DFT results

formula  symmetry  case  method  remark  result  measured
SiSn  Pmma  -3.6% biaxial strain in the (100) plane  PET-MAD-S 1.6 (machine-learned potential)  -  lowest optical-branch frequency at the BZ center (negative for an imaginary mode) 67.33 1/cm  -
Sr2SbNbO6  No. 25  -  DFT (PBEsol)  -  density 4.843 g/cc; mean nearest-neighbour distance 2.040 angstrom; lattice constant a 3.846 angstrom; length of lattice vector b 5.893 angstrom; unit-cell edge length c 7.350 angstrom; ⟨d⟩ from the Sr site to its 6 NNs 2.519 angstrom  -
Sb2SeTe2  -  sheet, +1% uniaxial strain along a shortest lattice vector  HSE06@PBE  doubtful  conduction band minimum below the vacuum level 4.43 eV  -
wurtzite AlAs  No. 186  -1.5% biaxial strain in the (0001) plane  DFT (LDA)  without LO-TO splitting  highest-frequency Γ mode without LO–TO splitting 371 1/cm  unstrained AlAs (zinc blende, F-43m): highest zone-centre phonon = 363 cm⁻¹ (Raman)
ZnSiCS  No. 156  -  MACE-MPA-0 (machine-learned potential)  -  GH 48.92 GPa; modulus of elasticity (Hill average) 127.9 GPa; second-order elastic constant C11 168.4 GPa; second-order elastic constant C12 65.21 GPa; second-order elastic constant C13 74.43 GPa; second-order elastic constant C33 250.2 GPa  -
α-MoTe2  -  +1% uniaxial strain along [11-20]  rev-vdW-DF2  without LO-TO splitting  highest-frequency Γ mode without LO–TO splitting 284 1/cm  unstrained MoTe2 (P63/mmc): highest zone-centre phonon = 290 cm⁻¹ (micro-Raman)
TiSi  No. 65  at 2.5 GPa  DFT (PBEsol)  -  density of states within about 0.2 eV of the Fermi energy 0.522 states/eV per atom  -
ordered WS0.5Se1.5  No. 164  -  PBE+D3(BJ)  -  average volume per atom 19.2 Å³ per atom  -